rhombohedral IrKSe2 (R3m) / HSE06 hybrid DFT / calculated band gap: 1.92 eV
rhombohedral LaRbO2 (R-3m) / DFT-LDA / calculated band gap: 3.20 eV
BeMg3SeTeS2 (Cm), -1.6% uniaxial strain along [010] / HSE06 hybrid DFT / calculated band gap: 3.34 eV
monoclinic BiLaNa2Se2S2 (P2/m) / HSE06 hybrid DFT / calculated band gap: 2.22 eV
monoclinic ordered Sn0.25Si0.375Ge0.375 (Pm), +1% uniaxial strain along [001] / DFT (PBEsol) / calculated band gap: 0.00 eV
alpha′-Ag3In (Pm-3m), -0.5% uniaxial strain along [111] / AM05 / calculated band gap: 0.00 eV
quartz-type germanium dioxide, +4.5% shear strain between [1-100] and [11-20] / mBJ / calculated band gap: 5.85 eV; vs measured: unstrained GeO2 (hexagonal, quartz type, P3121): band gap = 6.6 eV
orthorhombic K2CsBr3 (Immm), at 2 GPa / TASK / calculated band gap: 7.65 eV
CsMgCl3 (Pm-3m), on the lattice of CsCdCl3 / MS-PBEl / calculated band gap: 4.14 eV; vs measured: unstrained CsMgCl3 (P63/mmc): band gap = 8.5 eV
ilmenite-type NaNbO3 (R-3), +2% biaxial strain in the (0001) plane / PBE0 / calculated band gap: 6.27 eV; vs measured: NaNbO3 (Pbcm): optical gap = 3.5 eV (at an unstated temperature, by electron energy-loss spectroscopy, on a polycrystal)
tetragonal AlGa3In4P8 (P-4m2) / evGW@r2SCAN / calculated band gap: 2.12 eV
trigonal GaB7N8 (P3m1) / HSE06 hybrid DFT / calculated band gap: 6.27 eV
InTlS2 (I4/mcm) / HSE06 hybrid DFT / calculated band gap: 0.00 eV; vs measured: InTlS2 (layered, C2/c): band gap = 2.28 eV (fundamental absorption edge)
cubic Sn3P4 (P-43m) / r2SCAN meta-GGA / calculated band gap: 1.11 eV
rhombohedral FeTlB2O6 (R-3) / DFT (PBEsol) (remark: not the ground state) / calculated band gap: 0.45 eV
cubic AlAu2Hf (Fm-3m) / HISS / calculated band gap: 0.00 eV
wurtzite cadmium oxide, +1.5% biaxial strain in the (10-10) plane / DFT-LDA / calculated band gap: 0.00 eV; vs measured: unstrained CdO (Fm-3m): optical gap = 2.1 eV (mostly optical gaps, may exceed electronic gap)
tetragonal CuTi2B2 (P4/mbm) / HSE06 hybrid DFT / calculated band gap: 0.00 eV
rhombohedral SnPb4Se3Te2 (R3m) / LC-ωPBE / calculated band gap: 4.15 eV
monoclinic BaP4 (P2_1/c) / HSE06 hybrid DFT / calculated band gap: 0.62 eV
GdCoGe3 (Fmm2) / r2SCAN meta-GGA / calculated band gap: 0.00 eV
rhombohedral GaIr3Sc2 (R-3m), on the lattice of Y2Ir3Ga / HSE06 hybrid DFT / calculated band gap: 0.00 eV
monoclinic Zn3Ag6Au2Cd (C2/m) / SOGGA / calculated band gap: 0.00 eV
monoclinic In2S2Se (Cc) / HSE06 hybrid DFT / calculated band gap: 2.11 eV
orthorhombic CdBeSe2 (Pmc2_1) / r2SCAN0 / calculated band gap: 3.48 eV
orthorhombic MgK2BrClI2 (Immm) / DFT (PBEsol) / calculated band gap: 3.42 eV
tetragonal NiPdSi (P4/nmm), on the lattice of PdNiGe / HSE06 hybrid DFT / calculated band gap: 0.00 eV
Sn2PbSiO8 (C2/m) / mTASK / calculated band gap: 1.54 eV
tetragonal ScAgI4 (I-4), at 3 GPa / HSE06 hybrid DFT / calculated band gap: 3.35 eV
monoclinic Cd4Mg2TeSSe4 (C2/m) / r2SCAN meta-GGA (remark: doubtful: the gap is so narrow that the bands may be crossed or inverted) / calculated band gap: 0.07 eV
Al2O3 (R3m), +2.4% biaxial strain in the (10-10) plane, other dimensions held / DFT (PBEsol) / calculated band gap: 3.67 eV; vs measured: unstrained Al2O3 (corundum (alpha), R-3c): optical gap = 8.8 eV (300 K, optical spectroscopy)
tetragonal Cs2TeCl4I2 (I4/mmm), at 4.5 GPa / DFT (PBEsol) / calculated band gap: 1.24 eV